First-principles data

Within HSE06, ZnCd<sub>5</sub>Se<sub>3</sub>S<sub>3</sub> (space group Pm, #6) is found to have a computed E<sub>gap</sub> of 1.91 eV.
NbRhNi<sub>2</sub>(001) (space group Pmmn, #59) (9.2 Å film) was studied in r²SCAN+rVV10, where its computed E<sub>gap</sub> equals 0.00 eV.
Within r²SCAN+SOC, BaAu<sub>2</sub>InSn(110) (space group P4/nmm, #129) (9.8 Å film) is found to have a computed E<sub>gap</sub> of 0.00 eV.
Within HSE06, Cd<sub>2</sub>HgTe<sub>3</sub>(010) (space group Imm2, #44) (6.9 Å film) is found to have a computed E<sub>gap</sub> of 1.84 eV.
Within HSE06, Cd<sub>3</sub>Zn<sub>2</sub>SSe<sub>4</sub> (space group R3m, #160) is found to have a computed E<sub>gap</sub> of 1.64 eV.
Within PBEsol, the (110) surface of WRu2Al (space group Fm-3m) (4.3 Å film) is found to have a computed E<sub>gap</sub> of 0.00 eV.
The (100) surface of Cd5Se4Te (space group I-4) (9.7 Å film) was studied in GAM, where its computed E<sub>gap</sub> equals 0.92 eV. In the lab, CdSe0.8Te0.2 (alloy, P63mc) shows a band gap of 1.56 eV (film, optical absorption).
HfPd<sub>2</sub>Au(110) (space group P4/mmm, #123) (12.1 Å film) was studied in HSE12s, where its computed E<sub>gap</sub> equals 0.00 eV.